Simulation summary

Compound, Symmetry, Case, Theory, Remark, Result, experimental value
AlPN2, "P-6m2, No. 187", -, vdW-DF-cx, doubtful, mean Fermi velocity ⟨vF⟩ 4.799 10⁵ m/s, -
ZrHg3, Pm-3m, -, optB88-vdW, doubtful, mean Fermi velocity ⟨vF⟩ 3.777 10⁵ m/s, -
AlFeCo2, "Fm-3m, No. 225", -, revTPSS, -, mean Fermi velocity ⟨vF⟩ 6.889 10⁵ m/s; largest atomic spin magnetic moment 2.760 μB, "CoFe0.5Al0.5 (Pm-3m): ordered moment = 2.68 μB (film, 10 nm, for Fe, 300 K, XMCD sum rules)"
Se, "Pm-3m, No. 221", "+3.6% (001) biaxial strain, out-of-plane dimension fixed", DFT (LDA), doubtful, mean Fermi velocity ⟨vF⟩ 14.82 10⁵ m/s, -
L10 FeNi, -, -, DFT (r2SCAN), doubtful, mean Fermi velocity ⟨vF⟩ 5.167 10⁵ m/s, -
PtNi, "P-6m2, No. 187", at the lattice parameters of NiAg, DFT (LDA), doubtful, mean Fermi velocity ⟨vF⟩ 2.315 10⁵ m/s, -
TaVSi2, "Cmmm, No. 65", at the lattice parameters of HfTaSi2, DFT (PBEsol), -, mean Fermi velocity ⟨vF⟩ 4.547 10⁵ m/s, -
hcp Cd, -, -, r²SCAN+D3(BJ), doubtful, mean Fermi velocity ⟨vF⟩ 15.19 10⁵ m/s, -
B2 FeSi, -, -, DFT (PBEsol), -, mean Fermi velocity ⟨vF⟩ 1.956 10⁵ m/s; relative energy E_rel (reference: P213 structure) 7.69 meV atom⁻¹, -
bcc Sb, -, -, DFT (PBE), doubtful, mean Fermi velocity ⟨vF⟩ 13.98 10⁵ m/s; relative energy E_rel (reference: Pm-3m structure) 170.9 meV atom⁻¹, -
Cu2NCl, "C2, No. 5", -, DFT (PBEsol), -, mean Fermi velocity ⟨vF⟩ 2.260 10⁵ m/s, -
MoHfN2, "P-3m1, No. 164", -, DFT (PBE), -, mean Fermi velocity ⟨vF⟩ 3.768 10⁵ m/s, -
Mo2CoNi, Pmmm, -, PW91, doubtful, mean Fermi velocity ⟨vF⟩ 3.207 10⁵ m/s, -
layered NiLiO2, "R-3m, No. 166", -1.5% (0001) biaxial strain, PW91, -, mean Fermi velocity ⟨vF⟩ 1.668 10⁵ m/s; degree of spin polarisation around EF 100 %; largest atomic spin magnetic moment 0.786 μB, -
CdAl2, "I4/mmm, No. 139", -, PBE+D3(BJ), -, mean Fermi velocity ⟨vF⟩ 13.40 10⁵ m/s, -
L12 Ni3Ge, "Pm-3m, No. 221", -, PW91, -, mean Fermi velocity ⟨vF⟩ 1.648 10⁵ m/s, -
In2NSb, "R3m, No. 160", [11-20] axis strained uniaxially by +1.5%, DFT (r2SCAN), doubtful, mean Fermi velocity ⟨vF⟩ 4.832 10⁵ m/s, -
AuPt, "P-6m2, No. 187", "+2.25% (0001) biaxial strain, out-of-plane dimension fixed", revPBE, -, mean Fermi velocity ⟨vF⟩ 6.447 10⁵ m/s; strain energy 20.45 meV atom⁻¹; mean biaxial stress (tension positive) 7.945 GPa, -
MgInLi2, "Fm-3m, No. 225", under 2 GPa pressure, DFT (LDA), doubtful, mean Fermi velocity ⟨vF⟩ 10.20 10⁵ m/s, -
Na3Sb, "Pmm2, No. 25", at the lattice parameters of Ag3Sb, DFT (PBEsol), -, mean Fermi velocity ⟨vF⟩ 7.450 10⁵ m/s, -
hcp Co, -, -, DFT (PBE), doubtful, mean Fermi velocity ⟨vF⟩ 3.325 10⁵ m/s, -
β-brass (CuZn), Pm-3m, -, DFT (PBEsol), doubtful, mean Fermi velocity ⟨vF⟩ 13.48 10⁵ m/s, -
SnPdNiAg, "P3m1, No. 156", -, revPBE, -, mean Fermi velocity ⟨vF⟩ 3.482 10⁵ m/s, -
SiAl2, "I4/mmm, No. 139", -, LAK, doubtful, mean Fermi velocity ⟨vF⟩ 13.07 10⁵ m/s, -
Pt2AuAg, P2/m, +3.6% shear strain between [010] and [001], DFT (PBEsol), doubtful, mean Fermi velocity ⟨vF⟩ 6.232 10⁵ m/s, -
MgAgAs-type NiErSb, -, "-2.25% (001) biaxial strain, out-of-plane dimension fixed", DFT (PBEsol), -, mean Fermi velocity ⟨vF⟩ 0.508 10⁵ m/s; degree of spin polarisation around EF -92.90 %; largest atomic spin magnetic moment 2.644 μB; mean biaxial stress (tension positive) -5.865 GPa, -
rock-salt CdTe, "Fm-3m, No. 225", +1% (001) biaxial strain, DFT (PBEsol), -, mean Fermi velocity ⟨vF⟩ 5.505 10⁵ m/s; strain energy 1.642 meV atom⁻¹; mean biaxial stress (tension positive) 1.068 GPa, -
L12 PdAu3, Pm-3m, -, DFT (PBEsol), doubtful, mean Fermi velocity ⟨vF⟩ 9.146 10⁵ m/s, -
VNbP2, "Imm2, No. 44", -, DFT (PBEsol), -, mean Fermi velocity ⟨vF⟩ 2.486 10⁵ m/s, -
CuGeO2, "P4mm, No. 99", under 1 GPa pressure, r²SCAN+rVV10, doubtful: two programs disagree under rev-vdW-DF2, mean Fermi velocity ⟨vF⟩ 4.876 10⁵ m/s, -
GaInNSb, "R3m, No. 160", +2% (0001) biaxial strain, DFT (PBE), doubtful, mean Fermi velocity ⟨vF⟩ 4.580 10⁵ m/s; strain energy 6.181 meV atom⁻¹, -
SnIn3, "Cmmm, No. 65", +1.5% (010) biaxial strain, DFT (r2SCAN), doubtful, mean Fermi velocity ⟨vF⟩ 10.39 10⁵ m/s, -